Crystal; Space group; System; Method; Remark; Result; experiment
monoclinic NiPtAg6Cu8; No. 6; ε_biax = -1.2% in the (010) plane; EAM (force field); -; volume 14.0 Å³ per atom; -
cubic ScRuGe2; No. 225; -; r2SCAN+SOC; -; formation energy -0.39 eV per atom; -
monoclinic ordered Ga0.5Al0.5N; No. 8; -; GLLB-SC; -; calculated smallest direct gap 4.656 eV; -
t-ZrO2; -; -; PET-MAD-S 1.6 (machine-learned potential); -; volume 11.3 Å³ per atom; volume = 11.16 Å³/atom (diffraction)
NbWS4; -; two-dimensional structure, biaxial strain ε_∥ = +4%; DFT (PBEsol); -; work function 6.05 eV; -
LaTeCl; P4/nmm; -3.6% uniaxial strain along [110]; DFT (PBEsol); without LO-TO splitting; highest zone-center phonon 269 cm⁻¹; -
Cd3Zn3STe5; Cm; -; Stillinger-Weber (force field); -; bulk modulus 52 GPa; -
tetragonal FeMnCdPb; No. 99; -; WC; -; calculated band gap 0.00 eV; -
BaSrHf2O6; P4/mmm; +2% uniaxial strain along [010], other dimensions held; DFT (PBE); doubtful; hole mass (harmonic mean over directions) 1.270 m_e; -
Mg3ZnO4; Pm-3m; -1% biaxial strain in the (001) plane; DFT (PBE); without LO-TO splitting; highest zone-center phonon 523 cm⁻¹; -
Ca4SbBiO; I4mm; -; HSE06@PBE; -; calculated smallest direct gap 2.030 eV; -
Sn3SSe5; P3m1; -; rev-vdW-DF2; -; electron effective mass 0.28 electron masses; -
orthorhombic TiGeSi; No. 43; uniaxial strain ε = +1.5% along [010]; MACE-MPA-0 (machine-learned potential); -; "energy relative to the unstrained cell 2.973 meV/atom; uniaxial stress, positive in tension 4.186 GPa"; -
cubic NiTe2; No. 205; -; PBE+D3(BJ); -; "shear modulus (Hill average) 37.19 GPa; Young's modulus (Hill average) 97.98 GPa; elastic constant C11 144.2 GPa; elastic constant C12 61.86 GPa; elastic constant C44 34.77 GPa; Poisson's ratio (Hill average) 0.317"; -
tetragonal YSc4GaN6; No. 99; uniaxial strain ε = -2% along [001]; DFT (PBEsol); -; "energy relative to the unstrained cell 3.354 meV/atom; uniaxial stress, positive in tension -4.615 GPa"; -
Hf4ZrSe10; -; sheet, +4.8% biaxial strain in its plane; DFT (r2SCAN); -; "energy relative to the unstrained cell 47.76 meV/atom; mean in-plane stress, positive in tension 3.545 N/m"; -
ordered W0.5Mo0.5O3; -; two-dimensional structure; r2SCAN+rVV10; doubtful; electron affinity 7.53 eV; -
tetragonal PbCdPF; No. 129; -; DFT-LDA; -; volume 18.8 Å³ per atom; -
monoclinic LaYTaNbO8; No. 3; ε_biax = +0.75% in the (001) plane; CHGNet 0.3.0+D3(BJ) (machine-learned potential); -; "energy relative to the unstrained cell 0.788 meV/atom; mean in-plane stress, positive in tension 1.227 GPa"; -
cubic Fe4Co3Pd; No. 229; -; r2SCAN+rVV10; -; volume 12.0 Å³ per atom; -
tetragonal Ba2Zr2Ni3O8; No. 139; -; DFT (PBEsol); -; "density 6.209 g/cm³; mean distance to the nearest neighbour 2.093 Å; lattice constant a 3.822 Å; lattice constant c 27.88 Å; mean distance from the Ba site to its 4 nearest neighbours 2.444 Å"; -
monoclinic ordered Cd0.5Hg0.5ClBr; No. 11; uniaxial strain ε = -0.8% along [010]; vdW-DF2; -; calculated smallest direct gap 2.275 eV; -
tetragonal ZrAgZnC2; No. 119; under an applied pressure of 6 GPa; MACE-MPA-0 (machine-learned potential); without LO-TO splitting; highest zone-center phonon 561 cm⁻¹; -
La3ScC; Pm-3m; -; DFT (PBE); -; density of states within about 0.2 eV of the Fermi level 1.598 states/eV per atom; -